PBEsol predicts that VYO$_{4}$ in I4$_{1}$/amd has a static k value of 12. In the lab, it shows a static permittivity of 9.9 (polycrystal, microwave dielectric measurement).